Within r2SCAN+rVV10, KAgZrS₃ [No. 11] is found to have a volume of 23.1 Å^3/atom.
Cu₂₀O₈(NO₄)(AsO₄)₇ [No. 1] was studied in r2SCAN+U, where its volume equals 11.4 Å^3/atom.
YScO₂(O₂) [No. 8] was studied in r2SCAN meta-GGA, where its volume equals 11.7 Å^3/atom.
Zn₃TeSe₂ [No. 9] was studied in r2SCAN+rVV10, where its volume equals 24.2 Å^3/atom.
Within rev-vdW-DF2, GaSeS [No. 14] is found to have a volume of 23.8 Å^3/atom.
Gd₃Pd₄Si₄ [No. 71] was studied in r2SCAN+rVV10, where its volume equals 18.7 Å^3/atom.
Within r2SCAN meta-GGA, BaCaTi₂O₆ [No. 38] is found to have a volume of 12.2 Å^3/atom.
Within r2SCAN meta-GGA, β-BiFeO3 [Pnma] is found to have a volume of 11.9 Å^3/atom. As measured, BiFeO3 (R3c) has a volume of 12.46 Å³/atom (298 K, diffraction).
InGa₇Ti₈F₄₈ [No. 2] was studied in r2SCAN+U, where its volume equals 12.7 Å^3/atom.
W₂BeB [No. 38] was studied in r2SCAN meta-GGA, where its volume equals 10.8 Å^3/atom.
Within DFT-LDA, Pt₁₅AgB₁₆ [No. 8] is found to have a volume of 11.2 Å^3/atom.
Sc₂BiO [No. 129] was studied in r2SCAN+rVV10, where its volume equals 19.9 Å^3/atom.